Simulation summary

Task: estimate the r2SCAN+rVV10 result for monoclinic BiHgN in C2/m.
Answer: V/N 31.0 Å³/atom

Q: What does r2SCAN give for monoclinic Cs5ReO6 in C2/m?
A: The V/N is 21.9 Å³/atom.

Q: What does r2SCAN give for tetragonal Ca3Ag2Sn in P4/mmm?
A: The V/N is 26.0 Å³/atom.

Q: What does r2SCAN give for tetragonal HfPt5P in P4/mmm?
A: The V/N is 15.8 Å³/atom.

Task: estimate the r2SCAN result for triclinic Li6Sn4O11 in P-1.
Answer: V/N 10.7 Å³/atom

Task: estimate the r2SCAN result for CeS2 in P21/c.
Answer: V/N 22.5 Å³/atom
As measured, CeS2 (Pnma) has a volume of 22.42 Å³/atom (diffraction).

Task: estimate the r2SCAN result for tetragonal BaRhGa6 in P4/mmm.
Answer: V/N 19.9 Å³/atom

Q: What does r2SCAN give for cubic Ni4AuS8 in F-43m?
A: The V/N is 17.2 Å³/atom.

Task: estimate the r2SCAN+rVV10 result for Mg3CdI8 in R-3m.
Answer: V/N 34.9 Å³/atom

Task: estimate the r2SCAN+U result for CuMg30ZnO32 in P4/mmm.
Answer: V/N 9.3 Å³/atom

Task: estimate the r2SCAN+rVV10 result for tetragonal PdMo(NH3)4O4 in I4_1/amd.
Answer: V/N 9.6 Å³/atom
Measurements on it find a volume of 9.84 Å³/atom (diffraction).

Q: What does r2SCAN give for triclinic LiAg2PdCl6 in P1?
A: The V/N is 22.9 Å³/atom.

Task: estimate the r2SCAN result for In2O(AsO4) in P-1.
Answer: V/N 13.3 Å³/atom

Q: What does r2SCAN give for Ag5In2Sn in I4/mmm?
A: The V/N is 19.8 Å³/atom.

Task: estimate the r2SCAN result for ScPt2Cu in P4/mmm.
Answer: V/N 15.1 Å³/atom

Q: What does r2SCAN give for orthorhombic Cr2Ni6Rh in Fmmm?
A: The V/N is 11.4 Å³/atom.

Q: What does r2SCAN give for tetragonal Zr4PtCu in I422?
A: The V/N is 19.6 Å³/atom.

Task: estimate the r2SCAN result for rhombohedral PrHf3F15 in R3m.
Answer: V/N 14.1 Å³/atom

Q: What does r2SCAN give for Cs2TiO(P2O7) in P212121?
A: The V/N is 18.0 Å³/atom.
As measured, Cs2TiO(P2O7) (P212121) has a volume of 17.94 Å³/atom (diffraction).

Q: What does r2SCAN+rVV10 give for orthorhombic Y4BBr6 in Pbam?
A: The V/N is 31.1 Å³/atom.
In experiments on Y4BBr6 (C2/c), the volume is 27.70 Å³/atom (diffraction).

Task: estimate the r2SCAN result for trigonal K3AcPu2O9 in P3m1.
Answer: V/N 17.0 Å³/atom

Task: estimate the r2SCAN result for YFeSn3 in Amm2.
Answer: V/N 24.1 Å³/atom

Task: estimate the r2SCAN result for hexagonal V2Ni3Ge in P6_3/mmc.
Answer: V/N 12.1 Å³/atom

Q: What does r2SCAN+rVV10 give for triclinic C15H12MoN2O6 in P-1?
A: The V/N is 9.9 Å³/atom.